{"formula": "In₄Ga₂Te₃Se₃", "sg": "Cm, No. 8", "case": "ultrathin sheet, 1L nanosheet", "xc": "r²SCAN+rVV10", "calculated energy band gap [eV]": 1.50}
{"formula": "Be2SeTe", "sg": "I-42d", "case": "(110) surface, 5.7 Å film", "xc": "WC", "calculated energy band gap [eV]": 3.45}
{"formula": "InGa4N5", "sg": "P1", "xc": "PBE0", "calculated energy band gap [eV]": 2.91, "experiment": "InGa4N5 (alloy, P63mc): band gap = 2.58 eV (film, 51 nm, band-edge photoluminescence peak)"}
{"formula": "cobaltous chromate (CoCrO₄)", "sg": "Cmcm, No. 63", "case": "(110) facet, film thickness 13.4 Å", "xc": "HSE12s", "calculated energy band gap [eV]": 2.76}